DFT results

According to HSE12s, Sn8Cu2AgIn (I4/mmm) has a V/N of 25.3 A^3/atom.
At the PBEsol level, AlGa2InAs3P (Cm) shows a V/N of 23.3 A^3/atom.
Experimentally, SbBr3 (P212121) at ambient pressure has a volume of 34.39 Å³/atom (diffraction). According to SevenNet-l3i5+D3(BJ) (machine-learned potential), SbBr3 (P-1) (at p = 3 GPa) has a V/N of 29.3 A^3/atom.
At the HSE06 level, AlGaZnSeS2Te (P1) shows a V/N of 24.4 A^3/atom.